Computed values

## rhombohedral Mn2Fe5O12 (space group R-3)
r2SCAN+U results
ρ_calc: 5.11 g/cm3
density of states at the Fermi level: 0.367 per eV per atom

## MnFeF6 (space group C2/c)
r2SCAN+U results
mean atomic volume: 17.3 A^3/atom

## orthorhombic Sr2BN2H (space group Cmcm)
r2SCANh results
mean atomic volume: 16.0 A^3/atom

## MgFeOF3 (space group Cc)
r2SCAN+U results
net spin moment: 0.00 μB per atom

## tetragonal Ca2GdMg2 (space group I4/mmm)
PBE results
net spin moment: 0.00 μB per atom

## monoclinic Fe2Ti3Ta2O13 (space group Pm)
PBE results
formation enthalpy: -2.52 eV atom⁻¹

## monoclinic RbKPb2S3 (space group Cc)
r2SCAN+rVV10 results
G-modulus: 12 GPa
E: 30 GPa

## CsPaS3 (space group Pm-3m)
r2SCAN+rVV10 results
Debye average elastic wave velocity (vm): 2.88 km/s
fastest elastic wave speed in any crystal direction: 5.53 km/s
slowest speed of sound in any crystal direction: 2.14 km/s
polycrystalline acoustic impedance: 25.0 MRayl
Cahill's glass limit of the phonon thermal conductivity at 300 K: 0.56 W/mK

## tetragonal MnHg (space group P4/mmm)
r²SCAN results
mean atomic volume: 18.3 A^3/atom
expt.: volume = 17.91 Å³/atom (diffraction)

## monoclinic Ba(OH)2·H2O (space group Pm)
PBEsol results
mean linear thermal expansion coefficient at 300 K (full QHA, PBEsol): 30.7 ppm/°C
PBEsol percentage of the other modes' thermal expansion cancelled at 300 K by phonons that stiffen on expansion: 6 %

## monoclinic BaCo2O4 (space group C2/m)
r2SCAN+U results
formation enthalpy: -1.72 eV atom⁻¹

## orthorhombic FeNiSi (space group Pnma), nonmagnetic calculation
r²SCAN results
formation enthalpy: -0.19 eV atom⁻¹

## tetragonal Na3Cu8Se8 (space group P4/mmm), temperature: 800
PET-MAD results
linear thermal expansivity α averaged over 300–800 K in MD with a foundation potential: 30.3 ppm/°C

## triclinic AlPO4·H2O (space group P1)
DD-r2SCANH results
excess of the smallest direct bandgap over the fundamental bandgap at the DD-r2SCANH level: 0.01 eV

## monoclinic CsTlTa2S6 (space group Cm)
HSE06 results
computed bandgap: 1.84 eV

## tetragonal mercury difluoride (space group P4/nmm)
PBE results
ρ_calc: 9.05 g/cm3
signed distance to the hull of all other phases (positive above): 52 meV atom⁻¹
E_coh per atom: 2.18 eV atom⁻¹
expt.: HgF2 (Fm-3m): cohesive energy = 2.25 eV per atom (heats of formation)